Simulation summary

Task: estimate the r²SCAN result for Fe3Pt (space group No. 10).
Answer: average DOS within approximately ±0.2 eV of the Fermi level 0.580 states/eV per atom, avg. Fermi velocity vF 4.511 10⁵ m/s, DOS spin polarization near EF -55.09 % and maximum site-projected spin moment 2.975 Bohr magnetons
In experiments on Fe3Pt (Pm-3m), the ordered moment is 2.7 μB (for Fe).

Q: What does HSE give for Cu8AgAu (space group No. 10)?
A: The average DOS within approximately ±0.2 eV of the Fermi level is 0.223 states/eV per atom.